DFT results

TiGeC2 (P63mc); DFT-PBEsol; mean atomic volume: 12.4 Å³ per atom
orthorhombic ordered Ge₀.₅Si₀.₅O₂ (#65), +1% isotropic strain within the (100) plane; DFT-PBE; mean atomic volume: 9.0 Å³ per atom
NiHgAl4 (R-3m), -2% biaxial strain in the (0001) plane; MACE-MPA-0 (machine-learned potential); mean atomic volume: 17.3 Å³ per atom
4H-Ge (P63/mmc); GFN1-xTB (tight binding); mean atomic volume: 24.4 Å³ per atom [measured: Ge (Fd-3m): volume 22.64 Å³/atom (298 K, diffraction)]
GeSi3 (P21/m), at 3 GPa; GFN1-xTB (tight binding); mean atomic volume: 21.8 Å³ per atom
orthorhombic ordered Ga₀.₅Al₀.₅N (#31); DFT-r2SCAN; mean atomic volume: 10.9 Å³ per atom
vacancy-ordered double perovskite PbCs₂Cl₆, at a pressure of 3 GPa; PET-OMat-S (machine-learned potential); mean atomic volume: 29.1 Å³ per atom [measured: PbCs2Cl6 (Fm-3m) at ambient pressure: volume 31.39 Å³/atom (diffraction)]
trigonal GaInNAs (#156), -1% isotropic strain within the (11-20) plane; MACE-MPA-0 (machine-learned potential); mean atomic volume: 19.3 Å³ per atom
tetragonal PdPb₂ (#139); PBE+D3(BJ); mean atomic volume: 23.6 Å³ per atom [measured: PdPb2 (I4/mcm): volume 22.95 Å³/atom (diffraction)]
monoclinic NiCoSi₄ (#12), -3% isotropic strain within the (010) plane; DFT (LDA); mean atomic volume: 11.9 Å³ per atom
trigonal SnHf₂O₆ (#164), at a pressure of 2.5 GPa; PET-MAD-S 1.6+D3(BJ) (machine-learned potential); mean atomic volume: 10.6 Å³ per atom
hexagonal YCl (#186); rev-vdW-DF2; mean atomic volume: 25.6 Å³ per atom
orthorhombic WHfO₄ (#65); PET-MAD-S 1.6 (machine-learned potential); mean atomic volume: 11.9 Å³ per atom
orthorhombic AlGa₅As₆ (#21); DFT-PBE; mean atomic volume: 23.7 Å³ per atom
hexagonal Sc₅GaN₆ (#187), uniaxial [0001] strain of -1.5%; DFT-r2SCAN; mean atomic volume: 13.0 Å³ per atom
rhombohedral WTaCSi (#160); DFT-PBE; mean atomic volume: 13.7 Å³ per atom